DFT results

According to DFT-PBEsol, double perovskite LiLa2NbO6 (under biaxial strain of -1.2% in the (001) plane) has a volume of 12.5 A^3/atom.
At the r²SCAN+rVV10 level, tetragonal CoPt5Zn4 (P4/mmm, tetragonal) shows a magnetic moment of 0.25 μB per atom.
At the EV93 level, SiC (P3m1) (+2% uniaxial strain along [1-100], other dimensions held) shows a calculated band-gap energy of 1.84 eV. Measurements on unstrained SiC (3C) find a band gap of 2.3 eV (indirect; same value listed for 0 K and room temperature).
At the LAK level, cubic Ca2FeMoO6 (Fm-3m, cubic) shows a N(E) within ~0.2 eV of EF of 0.477 states/eV per atom, a spin polarization around the Fermi energy of -33.47 % and a highest spin moment of any atom of 1.722 μB. Experimentally, Ca2FeMoO6 (P21/c) has an ordered moment of 4 μB (for Fe, neutron diffraction).
At the optB88-vdW level, orthorhombic Y2TiHf3Ir6 (Immm, orthorhombic) (remark: doubtful: it includes the strain energy of another functional's geometry) shows a formation energy per atom of -0.89 eV/atom.
According to optB88-vdW, triclinic BaAg2SnTeS2Se (P1, triclinic) (remark: doubtful: it includes the strain energy of another functional's geometry) has a formation energy per atom of -0.75 eV/atom.
At the PBEsol+DMFT level, trigonal TiCo2As2 (P-3m1, trigonal) (+1.5% uniaxial deformation along [1-100], cell otherwise fixed) shows a largest long-lived d-shell local moment in the paramagnetic state of 0.186 μB, a max. instantaneous d moment of 1.619 μB and a ratio of the quasiparticle effective mass to the band mass of 1.350.
According to DFT (LDA), rhombohedral Bi3AsTe6 (R3m, rhombohedral) (remark: doubtful: the gap is so narrow that the bands may be inverted) has a conduction-band effective mass of 0.10 mₑ.
At the DFT-HSE06 level, hexagonal MgGaB4 (P6/mmm, hexagonal) shows a calculated band-gap energy of 0.00 eV.
At the HSE06+D3 level, rhombohedral HfZrSnSe6 (R-3, rhombohedral) (ordering with R-3 symmetry, 0% of pairs unlike) shows a ΔE relative to the R3 configuration of -18.74 meV per atom.
According to MACE-MPA-0 (machine-learned potential), orthorhombic Ti2NbSn (Cmcm, orthorhombic) (remark: without LO-TO splitting) has an ω_max(Γ) of 221 cm^-1.
According to PET-MAD-S 1.6 (machine-learned potential), tetragonal zinc silicate (I-42d, tetragonal) (-1% uniaxial strain parallel to [001]) has an E_strain of 0.302 meV per atom and a tension-positive uniaxial stress of -0.842 GPa.